{"compound": "C4H5BrN2O", "space_group": "P-1", "system": "at a pressure of 3 GPa", "method": "r²SCAN+D4", "volume [Å³/atom]": 9.3, "measured": "C4H5BrN2O (P-1) at ambient pressure: volume = 11.53 Å³/atom (293 K, diffraction)"}
{"compound": "MgHg5S2Te4", "space_group": "P3m1", "method": "PET-OMat-S (machine-learned potential)", "shear modulus (Hill average) [GPa]": 12.99, "Young's modulus (Hill average) [GPa]": 34.81, "elastic constant C11 [GPa]": 57.47, "elastic constant C12 [GPa]": 26.79, "elastic constant C13 [GPa]": 23.45, "elastic constant C33 [GPa]": 63.82}
{"compound": "La3In3Se2S4", "space_group": "P1", "system": "cell parameters taken from Y3In3Se2S4", "method": "evGW0@r²SCAN", "calculated band gap [eV]": 1.17}
{"compound": "CrHfCN", "space_group": "Imma", "method": "r²SCAN+rVV10", "remark": "doubtful: it includes the strain energy of another functional's geometry", "energy relative to the I-4m2 order [meV/atom]": -9.802}
{"compound": "C14H24N2NiO15P4", "space_group": "C2/c", "system": "+1% equibiaxial strain in (001)", "method": "HSE06", "net moment [μB/atom]": 0.03}
{"compound": "Cs4Ag2AsP", "space_group": "Amm2", "method": "HSE06", "calculated band gap [eV]": 1.65}
{"compound": "Ba2CuO2ClBr", "space_group": "I4mm", "method": "PBEsol", "energy of formation [eV/atom]": -2.10}
{"compound": "3R-silver indium oxide", "system": "-2% equibiaxial strain in (11-20)", "method": "r2SCAN", "mean electron mass [m_e]": 0.34}